Ba-Sr-Au compound Ba2Sr6Au (space group Fm-3m, cubic), neutral barium self-interstitial, 36-atom cell, μi = μi(pure element) | PBEsol | energy of formation: 1.55 eV
barium calcium cobalt nitride (BaCaCoN2) (space group C2/m, monoclinic) | MACE-MPA-0 (machine-learned potential) | formation enthalpy: -0.55 eV/atom
Y-Sc-Ga compound YScGa (space group P4/nmm, tetragonal), (1 0 0) surface, 6.4 Å thick | HSE06 | theoretical electronic band gap: 0.00 eV
tetragonal molybdenum dioxide | HISS | largest on-site spin moment: 1.369 Bohr magnetons
lanthanum tin bromide (La5Sn3Br) (space group P6_3/mcm, hexagonal), neutral tin vacancy, 36-atom cell, μi = μi(pure element) | HSE06 (remark: doubtful: it includes the strain energy of another functional's geometry) | energy of formation: 3.35 eV
Mg2Cd2S3Se (space group Cm, monoclinic), (0 1 0) surface, 6.2 Å thick | sX-LDA | theoretical lowest direct bandgap: 2.922 eV
Yb-Rh-In compound YbRhIn5 (space group P4/mmm, tetragonal) | HSE12s (remark: doubtful) | density of states within about 0.4 eV of the Fermi energy: 0.329 states/eV per atom
KTlTe2 (space group I4/mcm) | PBEsol | modulus of rigidity (Hill average): 8.74 GPa | isotropic Young's modulus in the Voigt–Reuss–Hill (VRH) scheme: 22.66 GPa | elastic stiffness coefficient c11: 31.79 GPa | elastic stiffness coefficient c12: 13.34 GPa | elastic stiffness coefficient c13: 9.03 GPa | elastic stiffness coefficient c33: 41.22 GPa
copper nickel tin oxide (Cu2NiSnO4) (space group P2/m, monoclinic) | PBEsol+DMFT | highest long-lived on-site d-electron moment in the paramagnetic (PM) phase: 1.885 Bohr magnetons | largest unscreened (instantaneous) d-shell local moment: 1.918 Bohr magnetons
NbRh (space group Pmma) | PET-OMat-S (machine-learned potential) | cell volume per atom: 16.0 Å³/atom; vs measured: NbRh (P4/mmm): volume = 15.38 Å³/atom (diffraction)
MoN (space group P3m1), Re substituting for Mo, 1 in 18 | OFR2 (remark: doubtful: it includes the strain energy of another functional's geometry) | energy of substitution: 2.00 eV
Sr-Ca-Zn compound SrCa3Zn (space group Cm, monoclinic), (0 1 0) surface, 4.1 Å thick | HSE06 | work function: 2.61 eV
molybdenum zinc nitride (Mo3Zn2N) (space group P4_132, cubic), (0 0 1) surface, 8.4 Å thick | vdW-DF-C09 (remark: doubtful: it includes the strain energy of another functional's geometry) | specific surface energy: 3.12 J m⁻²
K2Mg2Si2O7 (space group P-31m, trigonal), (10-10) surface, 13.2 Å thick | LDA (remark: doubtful: it includes the strain energy of another functional's geometry) | specific surface energy: 1.11 J m⁻²
Zr15C10N2O3 (space group P-1, triclinic), dopants far apart | BLYP (remark: doubtful: it includes the strain energy of another functional's geometry) | pair binding energy (negative = bound): -0.047 eV
α-copper pyrovanadate | PBEsol (remark: not the ground state) | largest on-site spin moment: 0.585 Bohr magnetons; vs measured: ordered moment = 0.93 μB (for Cu, neutron diffraction)